DFT results

Task: estimate the r2SCAN+rVV10 result for FeMoBr6 in Cc.
Answer: computed smallest valence-to-conduction band separation at the same k-point 0.49 eV

Q: What does r2SCAN+rVV10 give for Na2BeB2O5 in C2/c?
A: The G-modulus is 35 GPa and the elastic modulus (E) is 91 GPa.

Task: estimate the r2SCAN result for double perovskite barium lutetium tantalate.
Answer: optical dielectric constant calculated with r2SCAN 4.35

Q: What does r2SCAN+U give for inverse spinel Mg2TiO4 in Imma?
A: The formation enthalpy is -3.2 eV/atom.
Measurements on Mg2TiO4 (Fd-3m) find a formation enthalpy of -3.2046 eV/atom (298 K).

Task: estimate the r2SCAN result for CaLu4Au5 in Cmcm.
Answer: formation enthalpy -0.9 eV/atom

Q: What does r2SCAN give for CuIrF6 in P-1?
A: The computed smallest valence-to-conduction band separation at the same k-point is 0.35 eV.

Q: What does r2SCAN give for Fe23B3C3 in R3m?
A: The bulk modulus B_0 is 183 GPa.

Q: What does HSE06 give for Li3BiO3 in P-3?
A: The mean atomic volume is 16 Å^3/atom.
Experiment gives Li3BiO3 (P-1) a volume of 12.51 Å³/atom (diffraction).

Q: What does an optimally tuned hybrid (PBE-based) give for CsRbBr2 in P4/mmm?
A: The optimally tuned α_SR is 49.5 % and the spread Ω of the Wannier function used in the optimal tuning is 2.11 Å².

Q: What does r2SCAN give for CaCoO3 in Pm-3m?
A: The maximum on-site magnetic moment is 2.09 μ_B, the spontaneous magnetization is 0.62 T, the absolute spin polarisation at the Fermi level is 71 % and the energy change from FM to the most stable non-FM ordering is 92.8 meV per magnetic atom.

Task: estimate the r2SCAN result for BaTeO3 (barium tellurite) in P21/m.
Answer: formation enthalpy -2.1 eV/atom

Task: estimate the r2SCAN+U result for Na2Mn3I8 in R-3m.
Answer: density ρ 4.28 g/cm3 and E_compound − E_competing phases 31 meV/atom

Q: What does r2SCAN+rVV10 give for Ba2SrCl6 in P-62m?
A: The mean atomic volume is 27 Å^3/atom.

Task: estimate the r2SCAN+U result for CrOF in P42/m.
Answer: maximum on-site magnetic moment 2.41 μ_B, spontaneous magnetization 1.10 T and energy change from FM to the most stable non-FM ordering 1 meV per magnetic atom

Q: What does r2SCAN give for Cs2RbYF6 in Fm-3m?
A: The formation enthalpy is -3.6 eV/atom.

Task: estimate the HSE06 result for CsKAgSb in Pnma.
Answer: computed energy gap 1.4 eV

Task: estimate the PBE result for Li5Ga2 in R-3m.
Answer: density ρ 2.62 g/cm3, E_compound − E_competing phases -2 meV/atom, atomisation energy per atom 2.16 eV/atom and DOS(E_F) 0.33 per eV per atom

Task: estimate the r2SCAN result for AgIO3 in P212121.
Answer: density ρ 5.96 g/cm3, E_compound − E_competing phases 26 meV/atom and atomisation energy per atom 2.82 eV/atom
As measured, AgIO3 (orthorhombic, Pca21) has a density of 5.89 g/cm³.

Task: estimate the HSE06 result for Cs2LiYF6 in Fm-3m.
Answer: mean atomic volume 17 Å^3/atom

Q: What does r2SCAN+rVV10 give for MnRhP in P4/nmm?
A: The maximum on-site magnetic moment is 3.51 μ_B, the spontaneous magnetization is 0.93 T, the absolute spin polarisation at the Fermi level is 24 % and the energy change from FM to the most stable non-FM ordering is 20 meV per magnetic atom.
In the lab, MnRhP (P-62m) shows a saturation moment per atom of 1 μB (4.2 K, magnetization).

Task: estimate the r2SCAN result for Rb2ScGaF6 in Fm-3m.
Answer: density ρ 3.69 g/cm3 and atomisation energy per atom 4.60 eV/atom

Q: What does HSE06 give for Lu3CN in C2/m?
A: The magnetization M is 0.0 μB per atom.

Q: What does r2SCAN give for Fe2SiO4 (iron orthosilicate) in R3m?
A: The maximum on-site magnetic moment is 3.54 μ_B, the spontaneous magnetization is 1.36 T and the energy change from FM to the most stable non-FM ordering is 6 meV per magnetic atom.
As measured, Fe2SiO4 (fayalite, Pnma) has an ordered moment of 3.83 μB (for Fe, 35 K, M2 site, neutron diffraction).

Task: estimate the r2SCAN result for AlVO4 (aluminium vanadate) in I-4.
Answer: computed energy gap 3.8 eV